Compound & Symmetry & Case & measured & Theory & Remark & Result \\
\hline
Ni$_3$Sn & P6$_3$/mmc & Cd$_{\mathrm{Ni}}$, 1 in every 18 substituted & - & LDA & doubtful: it includes the strain energy of another functional's geometry & substitution energy 1.2 eV \\
HKSn & Ama2 & - & - & r2SCAN & - & theoretical minimum direct energy gap 0.634 eV \\
CGa$_2$Mo$_2$ & P6$_3$/mmc & - & bulk modulus = 139 GPa (synchrotron X-ray diffraction in a diamond anvil cell) & PET-MAD-S 1.6 (machine-learned potential) & - & bulk modulus 158 GPa \\
Hf2SnSSe5 & Cm & P substituting for Se (site 3 of 3), 1 in 30 & - & PET-OMAD-S+D3(BJ) (machine-learned potential) & - & substitution energy 1.9 eV \\
SSe$_4$TeW$_3$ & Cm & - & - & rev-vdW-DF2 & doubtful & electron effective mass 0.50 m0 \\
BaPdO3 & C2/m & (100) surface, 4.9 Å film & - & MACE-MPA-0+D3(BJ) (machine-learned potential) & - & E$_{surf}$ 0.7 J m⁻² \\
CdTe$_2$Zn & C2 & Al$_{\mathrm{Cd}}$ (site 2 of 3), 1 in every 9 substituted & - & PET-MAD-S 1.6 (machine-learned potential) & - & substitution energy 0.2 eV \\
GaSc$_2$Zn & P4/mmm & Al$_{\mathrm{Ga}}$, 1 in every 8 substituted & - & r2SCAN+SOC & - & substitution energy 0.4 eV \\
Al$_3$As$_3$InSb & R3m & - & - & PBEsol & - & electron effective mass 0.06 m0 \\
H$_3$Li$_3$N$_2$ & Pm & - & - & PBEsol & - & lattice parameter along the a axis 3.672 angstrom; lattice constant b 3.389 angstrom; c lattice constant 5.130 angstrom \\
Ga$_2$LaZn$_5$ & Immm & Ge$_{\mathrm{Ga}}$, 1 in every 8 substituted & - & r2SCAN & - & substitution energy 0.2 eV \\
BaCdOPo & P6$_3$mc & (11$\bar{2}$0) face, 4.5 Å thick film & - & r2SCAN+D4 & doubtful: it includes the strain energy of another functional's geometry & E$_{surf}$ 0.4 J m⁻² \\
AlRu$_4$Ta$_3$ & P4/mmm & Zn$_{\mathrm{Al}}$, 1 in every 4 substituted & - & r2SCAN+SOC & - & N(E) within ~0.4 eV of E$_F$ 0.550 states/eV per atom \\
NaLaSe2 & R-3m & neutral Se vacancy, 52-atom cell, from the pure elements & - & r2SCAN & doubtful: the run may have ended in a false, metastable or unconverged electronic or spin state & defect formation enthalpy ΔH$_f$ 5.0 eV \\
GaAlAsSb & P3m1 & - & - & HSE06 & doubtful & theoretical width of the largest electronic gap close to E$_F$ 0.454 eV \\
Mg2Sn5 & P4/mbm & (100) surface, 10.4 Å film & - & r2SCAN & - & WF 4.0 eV \\
MnPt$_5$ & C2/m & neutral Pt$_{\mathrm{Mn}}$, 36-atom simulation cell & - & PBEsol & - & N(E) within ~0.4 eV of E$_F$ 1.131 states/eV per atom; electron spin polarization in an energy window around E$_F$ 5.26 %; net spin magnetisation per cell 3.931 μ_B; largest local magnetic moment (spin contribution) 3.688 μ_B \\
Cd5Zn5S8Se2 & Cm & neutral Zn vacancy (site 5 of 5), 40-atom cell & - & r2SCAN & doubtful: the moment doesn't fit the electron count, so bands are partly filled on this k-mesh & theoretical width of the largest electronic gap close to E$_F$ 1.631 eV; theoretical occupied-unoccupied gap 0.000 eV \\
GeLaPRu$_2$ & I4mm & (100) face, 8.3 Å thick film & - & r2SCAN+SOC & - & N(E) within ~0.2 eV of E$_F$ 0.515 states/eV per atom \\
MoRh$_2$ & Pnma & - & - & r2SCAN+SOC & - & N(E) within ~0.4 eV of E$_F$ 0.649 states/eV per atom \\
HfTiZnGa & I-4m2 & neutral Zn-on-Ti antisite, 32-atom cell & - & AM05 & - & N(E) within ~0.4 eV of E$_F$ 0.715 states/eV per atom \\
In$_2$Pt & I4/mcm & - & - & r2SCAN+SOC & - & E$_f$ -0.5 eV/atom \\
GaLaPd$_2$ & R$\bar{3}$m & In$_{\mathrm{Ga}}$, 1 in every 8 substituted & - & HSE06 & - & substitution energy 0.3 eV \\
AlAs$_6$In$_5$ & Pm & neutral Al$_{\mathrm{In}}$ (site 4 of 5), 24-atom host supercell, chemical potentials taken from the elemental phases & - & HSE06 & doubtful: it includes the strain energy of another functional's geometry & defect formation enthalpy ΔH$_f$ -0.4 eV \\